crystal	space group	case	measured	functional	remark	result
tetragonal CuNb	P4/mmm	-	-	r2SCAN	-	mean atomic volume 14.8 A^3/atom
hexagonal Ni3Sb	P63/mmc	-	Ni3Sb (Pmmn): volume = 13.02 Å³/atom (diffraction)	SevenNet-l3i5 (machine-learned potential)	-	mean atomic volume 12.9 A^3/atom
BiSbTe3	-	two-dimensional (2D) nanosheet	-	BLYP	-	computed bandgap energy 0.85 eV
trigonal ordered GaTe0.25Se0.5S0.25	P3m1	-	-	PBE+D3(BJ)	doubtful	mass per unit volume 4.923 g/cm³
tetragonal As4Re5	I4/m	-	-	PBE	-	formation energy per atom 0.12 eV per atom
Al5SbAs4	R3m	-	-	PBEsol+D3(BJ)	-	me* 0.31 m_e
Ti3PtSi4	Pm	-4.5% uniaxial strain along [001], other dimensions held	-	r2SCAN	-	average DOS within approximately ±0.2 eV of the Fermi level 0.548 states/eV per atom; applied uniaxial stress (σ > 0 for tension) -8.607 GPa
tetragonal Br2Pb	P42/mnm	under biaxial strain of +1% in the (001) plane	unstrained Br2Pb (Pnma): optical gap = 3.93 eV (8 K, two-photon excitation spectroscopy)	HSE06@PBE	-	computed bandgap energy 3.07 eV
IrCo3	Cmmm	-	-	RPBE	-	mean atomic volume 12.3 A^3/atom
tetragonal BiNO2Sr	I4/mcm	-	-	r2SCAN	-	computed bandgap energy 0.00 eV
In2AlP3	P3m1	+1% biaxial strain in the (11-20) plane	-	GW (G0W0 from PBE)	-	computed direct gap Eg,dir 1.508 eV
tetragonal KLaO6Sn2	P4/mmm	pressurized to 7.5 GPa	-	PBE0@PBE	-	computed direct gap Eg,dir 5.044 eV
rhombohedral ordered Si0.5Ge0.5	R-3m	-	-	LDA	-	mean atomic volume 20.6 A^3/atom
orthorhombic InN3ScY	Imm2	-	-	PBE	-	θD^el 552.4 K
rhombohedral ordered Sc0.4In0.2Al0.4N	R-3m	under biaxial strain of -3.6% in the (11-20) plane	-	PBE	-	mean atomic volume 10.1 A^3/atom
TaNbN2	C2/m	-	-	rSCAN	-	average DOS within approximately ±0.2 eV of the Fermi level 0.164 states/eV per atom
orthorhombic ordered Ge0.375Si0.625	Cmm2	-	-	CHGNet 0.3.0 (machine-learned potential)	without LO-TO splitting	maximum zone-center phonon frequency (no LO-TO splitting) 377 cm-1
wurtzite InSb	P63mc	-	InSb (F-43m): volume = 34.12 Å³/atom (diffraction)	PBEsol	-	mean atomic volume 34.6 A^3/atom
MgCdScGa3O8	R3m	-	-	PBEsol	-	formation energy per atom -2.23 eV per atom
monoclinic Co4Fe3Mn	Cm	under biaxial strain of +0.8% in the (001) plane	-	PBEsol	-	a 4.886 Å; lattice parameter b 7.957 Å; lattice parameter c 4.829 Å; mass per unit volume 8.611 g/cm³; average nearest-neighbor distance 2.404 Å; minimum distance from Fe to its nearest neighbors 2.405 Å
hexagonal MgSe	P63mc	-	MgSe (phase not stated): formation enthalpy = -272.9 kJ/mol	LDA	-	formation energy per atom -1.24 eV per atom
cubic Co3Fe	Pm-3m	-	-	LDA	-	magnetic moment 1.80 Bohr magnetons per atom
orthorhombic CoO4SiZn	Imma	-	-	LDA	-	me* 2.10 m_e
monoclinic ordered GeS0.25Se0.25Te0.5	Pm	-	-	rVV10	-	a 4.594 Å; lattice parameter b 4.063 Å; lattice parameter c 11.61 Å; mass per unit volume 5.033 g/cm³; average nearest-neighbor distance 2.611 Å; lattice angle β of the conventional cell 90.87 degrees